DFT results

[MACE-MPA-0 (machine-learned potential)] Fe5Si (space group P-62m), ε_biax = -0.5% in the (0001) plane: cell volume per atom = 11.3 Å³ per atom
[rev-vdW-DF2] HfSnSe4 (space group Imm2): cell volume per atom = 25.8 Å³ per atom
[HSE06] Ba2ZnF6 (space group I4/mmm), -3% biaxial strain in the (110) plane: cell volume per atom = 15.0 Å³ per atom
[PBEsol] CeCO (space group C2/m): cell volume per atom = 14.3 Å³ per atom
[r2SCAN] Cd6S2Se3Te (space group Pm), uniaxial [001] strain of -0.8%: cell volume per atom = 28.6 Å³ per atom
[rigid-ion Morse (force field)] anatase-type tin dioxide (space group I4_1/amd): cell volume per atom = 13.2 Å³ per atom [lab value: SnO2 (P42/mnm): volume = 11.91 Å³/atom (diffraction)]
[r2SCAN] Ga4InP2N2Sb (space group Cm), 5 GPa: cell volume per atom = 17.7 Å³ per atom
[MACE-MPA-0 (machine-learned potential)] Co2Mg4YSr (space group Amm2): cell volume per atom = 22.4 Å³ per atom
[PET-OMAD-S (machine-learned potential)] GaIn3As3P (space group P4/mmm): cell volume per atom = 21.1 Å³ per atom
[r2SCAN] PdTlF3 (space group Pm-3m): cell volume per atom = 15.6 Å³ per atom
[PBEsol] Rh2Ta (space group Cmcm): cell volume per atom = 14.8 Å³ per atom
[LDA] γ-molybdenum monocarbide, uniaxial [1-100] strain of +1%: cell volume per atom = 10.0 Å³ per atom
[r2SCAN] Cu2CdGeTe4 (space group I-42m), +1% uniaxial strain along [001]: cell volume per atom = 28.7 Å³ per atom
[r2SCAN] YPd4Cu2In (space group R-3m): cell volume per atom = 16.2 Å³ per atom
[r²SCAN+D3(BJ)] TiWS3Se (space group P3m1): cell volume per atom = 19.1 Å³ per atom
[PET-MAD-S 1.6+D3(BJ) (machine-learned potential)] C10H8Br2F2N2Pt (space group P-1), at 0.5 GPa: cell volume per atom = 11.7 Å³ per atom
[rVV10] carbon diselenide (CSe2) (space group Pbcn): cell volume per atom = 28.7 Å³ per atom
[optB88-vdW] IrSr2Ge (space group R3m): cell volume per atom = 32.8 Å³ per atom
[PET-MAD-S 1.6+D3(BJ) (machine-learned potential)] C22F14 (space group P21/c): cell volume per atom = 10.9 Å³ per atom [lab value: volume = 11.07 Å³/atom (173 K, diffraction)]
[r2SCAN] Al4Ni3Ru (space group P4/mmm): cell volume per atom = 12.1 Å³ per atom
[PBEsol] Tl3AuTi4 (space group P4/mmm): cell volume per atom = 18.4 Å³ per atom
[BEEF-vdW] PdTa4 (space group I4/m), 5 GPa: cell volume per atom = 17.4 Å³ per atom
[PET-OMat-S (machine-learned potential)] Sc8Mn3SnN2 (space group Amm2): cell volume per atom = 19.2 Å³ per atom
[optB86b-vdW] W2B3 (space group Cmcm): cell volume per atom = 9.5 Å³ per atom